First-principles data

Crystal, Symmetry, Case, Method, Remark, top zone-centre optical mode [cm⁻¹], experiment
CdTl4Sb4Se, "R3m, #160", -, vdW-DF2, without LO-TO splitting, 131, -
In4AlP4Sb, R3m, -, GGA-PBEsol, without LO-TO splitting, 423, -
Hg3Se2Te, "Pmm2, #25", -, r²SCAN, without LO-TO splitting, 166, -
tetradymite-type Bi2Te2Se, -, shear strain of +1.8% between the [11-20] and [1-100] directions, rVV10, without LO-TO splitting, 142, "unstrained Bi2Te2Se (ordered tetradymite, quintuple layers Te-Bi-Se-Bi-Te, R-3m): highest zone-centre phonon 154.6 cm⁻¹ (single crystal, 10 K, Raman scattering)"
wolframite-type MgWO4, P2/c, +2% biaxial strain in the (001) plane, r²SCAN, without LO-TO splitting, 904, "unstrained MgWO4 (wolframite, P2/c): highest zone-centre phonon 916.8 cm⁻¹ (single crystal, Raman scattering)"
CdAt2, "P4_2/nmc, #137", -, LDA, without LO-TO splitting, 160, -
Pb4SSe2Te, "R3m, #160", under 6 GPa, GFN1-xTB (tight binding), without LO-TO splitting, 281, -
InAlPAs, Pmm2, +0.75% uniaxial strain along [001], GGA-PBEsol, without LO-TO splitting, 405, -